Simulation summary

Crystal & Space group & Case & experimental value & Functional & Remark & Result \\
\hline
BaAu2Bi2 & P2_1/m & - & - & HSE06 with spin-orbit coupling & - & narrowing of HSE06's band gap by spin-orbit coupling 0.00 eV \\
Ga2Se5 & C2/m & - & - & optB86b-vdW & - & net moment 0.00 μB/atom \\
KBe4P3 & P4/mmm & - & - & r2SCAN meta-GGA & - & density 2.22 g/cm³; energy above competing phases -45 meV/atom; cohesive energy 3.75 eV/atom \\
YRhGe2 & Immm & (105) surface & - & r2SCAN meta-GGA & - & work function 4.12 eV \\
Y3Si2 & P4/mbm & - & - & DFT-LDA & - & bulk modulus 85 GPa \\
Zn2SnSiN4 & Pc & face: (0 1 0) & - & a search for surface states (r²SCAN+rVV10) & - & computed gap at the face 0.62 eV \\
HfZr7N8 & Fm-3m & - & - & HSE06 hybrid DFT & - & computed band gap 0.00 eV \\
Y10RhAl3 & P6_3/mmc & - & - & r2SCAN meta-GGA & - & density 4.61 g/cm³; energy above competing phases 2 meV/atom; cohesive energy 4.48 eV/atom; states at Fermi level 0.88 per eV per atom \\
Cd2Ga2O5 & R3m & (11-26) surface plane & - & r2SCAN meta-GGA & - & surface energy 0.65 J/m2 \\
Ba3In2O6 & I4/mmm & - & volume = 17.33 Å³/atom (diffraction) & HSE06 hybrid DFT & - & volume 17.3 Å³/atom \\
K4ZrO4 & P-1 & - & - & r²SCAN+rVV10 & - & energy of formation -2.28 eV/atom \\
Bi24CrSb7Te48 & Cm & - & - & r²SCAN+rVV10 & - & shear modulus 7 GPa; Young's modulus 20 GPa \\
Mg2ZrO4 & C2/m & - & - & r2SCAN meta-GGA & - & density 3.76 g/cm³; energy above competing phases 98 meV/atom; cohesive energy 6.13 eV/atom \\
ScGeTe4 & Cmc21 & - & - & HSE06 hybrid DFT & - & computed band gap 0.00 eV \\
cubic nickel(II) oxide & - & - & ordered moment = 2.2 μB (for Ni, 300 K, magnetic X-ray scattering) & r²SCANh & - & largest atomic moment 1.65 μB; magnetisation 0.00 T; lead of parallel spins over the best other order -122 meV per magnetic atom \\
Ca16Ge15SiN32 & I-4 & (100) surface plane & - & r2SCAN meta-GGA & - & surface energy 2.57 J/m2 \\
spinel CuCr2Se4 & - & (100) surface plane & - & r2SCAN meta-GGA & - & adsorption energy of whole H2O in r2SCAN -0.83 eV \\
YAl & Cmcm & treated as non-magnetic & - & r2SCAN meta-GGA & - & energy of formation -0.46 eV/atom \\
ScNb3N4 & Pm-3m & (100) surface & - & r2SCAN meta-GGA & - & surface energy 1.37 J/m2 \\
NaBaNb2O6 & P4/mmm & - & - & r2SCAN meta-GGA & - & volume 13.1 Å³/atom \\
Ba5Si8O21 & C2/c & neutral O vacancy & - & r2SCAN meta-GGA & - & change of the net moment by a vacancy 0.00 μB \\
MgZn31O16Se16 & C2 & - & - & r²SCANh & - & computed band gap 1.85 eV \\
Cu4Al7SiO16 & P2/m & - & - & r²SCAN+U & - & energy of formation -2.59 eV/atom \\
chalcopyrite copper gallium diselenide & - & - & band gap = 1.68 eV (chalcopyrite, 300 K) & HSE06 hybrid DFT & - & computed least direct gap 1.41 eV \\
ScTeSe4 & C2/m & (20-1) surface plane & - & rev-vdW-DF2 & - & work function 5.09 eV \\
Ge2SiSe6 & C2/c & - & - & G₀W₀@r²SCAN & - & computed band gap by G0W0 2.56 eV \\
stannite Cu2HgSnSe4 & I-42m & - & - & r²SCAN+rVV10 & - & elongation of the equilibrium shape 1; flatness of the equilibrium shape 1.18; share of the equilibrium shape on its main form of face 31 %; mean surface energy of the equilibrium shape 0.498 J/m²; formation energy of a 5 nm particle -0.224 eV per atom; sphericity of the equilibrium shape 0.95 \\
Sc2AlC & P6_3/mmc & treated as non-magnetic & - & r2SCAN meta-GGA & - & shear modulus 61 GPa; Young's modulus 150 GPa \\
Ca2Ir3O8 & R-3m & - & - & r2SCAN meta-GGA & the magnetic order is undecided & largest atomic moment 0.14 μB; magnetisation 0.07 T; size of the spin polarisation at Fermi level 71 % \\
Cd7ZnIn16Br32 & C2/m & (11-1) surface plane & - & r2SCAN meta-GGA & - & surface energy 0.11 J/m2 \\
Sr8Pd23MoO32 & I-4m2 & (110) surface & - & r2SCAN meta-GGA & - & surface energy 1.47 J/m2 \\
ScCoC2 & P4/nmm & (111) surface & - & RPBE & - & adsorption energy of N by RPBE -0.54 eV \\